First-principles data

According to rev-vdW-DF2, PbGeAs₂ in R3m, No. 160 has a density of states within about 0.2 eV of the Fermi level of 0.170 states/eV per atom and a mean Fermi velocity of 3.418 10⁵ m/s. Measurements on InAs (wurtzite, P63mc) find a band gap of 0.44 eV (nanostructure, 300 K, polarized photocurrent spectroscopy). According to DFT-HSE06, wurtzite InAs has a computed smallest direct gap of 0.234 eV. According to revTPSS, Ti₂MoAl₅ in Pmm2, No. 25 has a density of states within about 0.2 eV of the Fermi level of 0.580 states/eV per atom. At the r2SCAN+D3(BJ) level, Cs₂PbGeBr₆ in P4/mmm, No. 123 shows a computed band gap of 0.84 eV. At the DFT (LDA) level, ordered GeS₀.₂₅Se₀.₇₅ in Pmc2₁, No. 26 shows a hole mass (harmonic mean over directions) of 0.348 m_e. In the lab, unstrained SbSI (paraelectric, Pnma) shows a smallest direct gap of 1.88 eV (along c, 298 K, E parallel to c, absorption edge). According to r2SCAN+rVV10, paraelectric SbSI (under uniaxial strain of +1.2% in the [010] direction) has a computed smallest direct gap of 1.964 eV. At the GFN1-xTB (tight binding) level, W6Mo in Fmmm shows a bulk modulus of 244 GPa. According to r2SCAN+rVV10, Pb₂HfNbO₆ in P4/mmm, No. 123 has a density of states within about 0.2 eV of the Fermi level of 0.377 states/eV per atom. At the DFT-PBEsol level, La₂FeAlO₆ in P4/mmm, No. 123 shows a density of states within about 0.2 eV of the Fermi level of 0.252 states/eV per atom, a spin polarisation near the Fermi level of -57.74 % and a largest spin moment on one atom of 2.066 μB. At the DFT-PBE level, MnFeCoNi₉ in P4mm, No. 99 shows a volume of 11.2 Å³/atom. When AgAlTe2 (I-42d) is measured, the volume is 29.31 Å³/atom (diffraction). According to SevenNet-0 (machine-learned potential), AgAlTe₂ in P3m1, No. 156 has a volume of 32.1 Å³/atom. According to PET-OMat-S (machine-learned potential), a freestanding sheet of ordered GaTe₀.₅Se₀.₅ (+2% uniaxial strain along the shortest lattice vector) has a lowest optical phonon at the zone centre (negative if imaginary) of 46.82 cm⁻¹. Measurements on GaP (F-43m) find a shear modulus of 58 GPa (zincblende, isotropic polycrystal average), a Young's modulus of 142 GPa, a C11 of 141.2 GPa (cubic ZnS structure), a C12 of 62.03 GPa and a C44 of 71.2 GPa. At the DFT-PBE level, GaP shows a shear modulus (Hill average) of 50.28 GPa, a Young's modulus (Hill average) of 123.0 GPa, an elastic constant C11 of 121.9 GPa, an elastic constant C12 of 50.33 GPa and an elastic constant C44 of 63.15 GPa. At the SCAN level, Ga₂AsBi in R3m, No. 160 shows a density of states within about 0.2 eV of the Fermi level of 0.089 states/eV per atom. At the DFT-PBEsol level, Ni₄Cd₃Ge₃ in P2/m, No. 10 (remark: without LO-TO splitting) shows a highest zone-center phonon frequency of 330 cm-1. According to PW91, SnWO5 in Pm (at 8 GPa) has a computed band gap of 0.41 eV. According to PBE+D3(BJ), CuBiO₂ in P4mm, No. 99 has a bulk modulus of 69 GPa. At the PBEsol+D3 level, ordered Ga₀.₅Al₀.₅P in Pmn2₁, No. 31 shows a volume of 20.3 Å³/atom. In experiments on SiO2 (P41212), the volume is 14.35 Å³/atom (diffraction). According to rigid-ion Morse (force field), α-cristobalite SiO2 in P41212 has a volume of 13.3 Å³/atom. Experiment gives CaMg2As2 (P-3m1) a volume of 23.26 Å³/atom (diffraction). At the DFT-PBEsol level, CaMg₂As₂ in P3̄m1, No. 164 shows a volume of 22.9 Å³/atom. According to GLLB-SC, Ga₅AlP₆ in Cm, No. 8 (+2% (001) biaxial strain, out-of-plane dimension fixed) has a hole mass (harmonic mean over directions) of 0.263 m_e. In experiments on unstrained ZrO2 (phase not stated), the static permittivity is 25 (approximate value). At the DFT-PBEsol level, anatase-type ZrO₂ (ε = +1% along [001], all other strain components zero) shows a static dielectric constant of 15.8. According to r2SCAN+rVV10, InB₃N₂As₂ in P3m1, No. 156 (at the lattice parameters of GaB₃N₂As₂) has a density of states within about 0.2 eV of the Fermi level of 0.149 states/eV per atom. Experiment gives Bi2Se3 (R-3m) a Young's modulus of 58.6 GPa (thin film on sapphire, approximate value). At the PBE+D3 level, alpha-Bi₂Se₃ shows a shear modulus (Hill average) of 21.47 GPa, a Young's modulus (Hill average) of 52.75 GPa, an elastic constant C11 of 84.11 GPa, an elastic constant C12 of 22.01 GPa, an elastic constant C13 of 19.15 GPa and an elastic constant C33 of 33.06 GPa.